Computed values

B1 RbF / rSCAN / volume: 22 Å³/atom; vs lab value: volume = 22.43 Å³/atom (diffraction)
tiemannite (HgSe), under 2 GPa pressure / AM05 / volume: 28 Å³/atom; vs lab value: HgSe (F-43m) at ambient pressure: volume = 28.07 Å³/atom (diffraction)
CuWMoAl [F4̄3m, no. 216] / DFT-PBE (remark: doubtful: it includes the strain energy of another functional's geometry) / formation energy: 0.2 eV/atom
wurtzite InP [P6₃mc, no. 186] / DFT-PBEsol / transverse speed of sound in a polycrystal: 2.588 km/s / elastic Debye temperature: 292.6 K; vs lab value: InP (zincblende, F-43m): transverse speed of sound = 3.103 km/s (300 K, one of two shear modes), Debye temperature = 321 K (300 K)